First-principles data

PBE+D3(BJ) predicts that BaPbO2 (space group R-3m) has a C44 of 7.26 GPa, a Poisson's ratio (Hill) of 0.349, a longitudinal wave velocity of the polycrystalline aggregate of 3.127 km s⁻¹, a transverse acoustic velocity vT in polycrystalline form of 1.507 km s⁻¹ and a ΘD (elastic) of 171.7 K.
HSE predicts that MoSeTe (space group P-6m2) (+2.25% biaxial strain in the (0001) plane, other dimensions held) has a calculated Eg of 0.69 eV.
GGA-PBE predicts that rutile SnO2 (space group P42/mnm) (-1% biaxial strain in the (001) plane) has a strain energy of 2.338 meV atom⁻¹ and an average of the two in-plane principal stresses (tension taken as positive) of -2.721 GPa.
SevenNet-l3i5 (machine-learned potential) predicts that Ag2AuCl3 (space group P-3m1) (remark: without LO-TO splitting) has a highest optical phonon frequency at Γ of 158 cm^-1.
GGA-PBE gives LaCrO3 (space group Pnma) (remark: not the ground state) a volume of 12.0 A^3/atom. As measured, it has a volume of 11.76 Å³/atom (293 K, diffraction).
GGA-PBE predicts that CrTaS4 (space group Cmmm) has a density of states within about 0.2 eV of the Fermi energy of 0.380 states/eV per atom, a spin polarisation in the vicinity of the Fermi level of 50.52 % and a largest atomic spin magnetic moment of 2.384 Bohr magnetons.
GGA-PBE gives MnPdCuGe (space group I41/amd) a volume of 14.4 A^3/atom.
optB86b-vdW gives a sheet of HfPtS2Te2 (remark: doubtful) a workfunction of 4.64 eV.
PET-OMat-S (machine-learned potential) gives ordered Sn0.1Si0.4Ge0.5 (space group I-4) a volume of 23.3 A^3/atom.
PET-OMat-S (machine-learned potential) gives NdAlSi (space group I41md) a volume of 21.7 A^3/atom.
GGA-PBE gives Co2Cu3Al3 (space group P-6m2) a magnetic moment of 0.02 μB/atom.
GGA-PBE predicts that ZrMo3N4 (space group Cmmm) (on the lattice of ZrTi3N4) has a nearest-neighbor distance averaged over all atoms of 2.155 Å and an avg. NN distance at the Mo site (6 neighbors) of 2.163 Å.
PET-MAD-S 1.6 (machine-learned potential) gives K2HgSiSe4 (space group I-4) a volume of 30.1 A^3/atom.
r²SCAN predicts that ordered In0.875Al0.125P0.875As0.125 (space group Pm) (+0.5% (001) biaxial strain) has a volume of 25.5 A^3/atom.
PW91 predicts that HfTaNbC3 (space group P-3m1) (P-3m1 order with 0% unlike pairs) has a density of states within about 0.4 eV of the Fermi energy of 0.282 states/eV per atom.
HSE predicts that Sn3SiC4 (space group P-43m) (+2.4% biaxial strain in the (001) plane, other dimensions held) has a calculated smallest direct gap of 2.123 eV.
GGA-PBEsol predicts that In2GeSiO7 (space group Cm) has a length of lattice vector a of 6.579 Å, a lattice parameter b of 8.747 Å, a lattice constant c of 4.843 Å, a ρ_calc of 5.388 g/cm^3, a nearest-neighbor distance averaged over all atoms of 1.762 Å and a β (conventional cell) of 102.0 degrees.
HSE gives a sheet of Mg2SnBr6 a calculated smallest direct gap of 4.040 eV.
r2SCAN+D3(BJ) predicts that In3Ga3AlAs7 (space group R3m) (remark: doubtful: it includes the strain energy of another functional's geometry) has an enthalpy of formation of -0.39 eV/atom.
GGA-PBEsol gives Cr3Si4As2 (space group C222) an enthalpy of formation of -0.11 eV/atom.
HSE predicts that A-gadolinium oxide ((0001) in-plane biaxial strain of +2%, no out-of-plane cell relaxation) (remark: doubtful: the k-points may have missed a band edge, or a crossing of bands) has a calculated Eg of 5.52 eV. Experiment gives unstrained Gd2O3 (Ia-3) a band gap of 5.2 eV.
HSE06@PBE predicts that Li2LuCl5 (space group I4/m) (lattice parameters set to Li2BiCl5 values) has a calculated Eg of 6.53 eV.
PET-MAD-S 1.6 (machine-learned potential) predicts that In2GaAs3 (space group P3m1) has a C44 of 26.06 GPa.
rVV10 gives Sc2Ge2Te5 (space group P-3m1) (-2% (0001) biaxial strain) a strain perpendicular to the (0001) plane of 1.488 %.